First-principles data

1. Zr3TaRe6Zn2 (space group P3m1), (0001) surface plane: r2SCAN meta-GGA surface energy per unit area 2.4 J/m^2
2. alpha-manganese(II) molybdate: r2SCAN meta-GGA average volume per atom 14 Å^3/atom [measured: volume = 14.23 Å³/atom (diffraction)]
3. NaGaSn (space group F-43m): r2SCAN+rVV10 bulk modulus B0 42 GPa
4. YZn4Ge2 (space group Pbam): r2SCAN meta-GGA ρ_calc 6.47 g/cm³, ΔE vs. competing phases 157 meV atom⁻¹, E_coh per atom 2.74 eV per atom, total density of states (TDOS) at EF 0.22 per eV per atom
5. Co2Pd5PbSeS (space group I4mm), (114) surface: r2SCAN meta-GGA surface energy per unit area 0.9 J/m^2
6. AgZn2InSe4 (space group Pc): HSE06 hybrid DFT computed Eg^dir 1.54 eV
7. Fe5Pt2 (space group C2/m): r2SCAN meta-GGA rigidity modulus 80 GPa, E 211 GPa
8. Bi2Fe2O7 (space group P1): r2SCAN+U (remark: the magnetic order is undecided) maximum local magnetic moment 3.89 Bohr magnetons, saturation magnetization 0.67 T, spin polarization ratio at the Fermi energy (absolute value) 100 %, energy gain of the FM state over the most stable alternative spin configuration 2 meV per magnetic atom